Calculated properties

As measured, InTe (Fm-3m) has a volume of 29.22 Å³/atom (diffraction). Within PET-MAD-S 1.6 (machine-learned potential), InTe (space group I4/mcm, tetragonal) is found to have a mean atomic volume of 33 Å³/atom. Measurements on CsF (Fm-3m) at ambient pressure find a volume of 27.11 Å³/atom (diffraction). rock-salt CsF (space group Fm-3m) (at 2 GPa) was studied in PBEsol, where its mean atomic volume equals 25 Å³/atom. Within PBE+D4, Cd3S2Se (space group C2, monoclinic) is found to have a mean atomic volume of 22 Å³/atom. Within PBEsol, Pt4Pd3NiSi8 (space group Pm, monoclinic) (+1% equibiaxial strain in (001)) is found to have a mean atomic volume of 15 Å³/atom.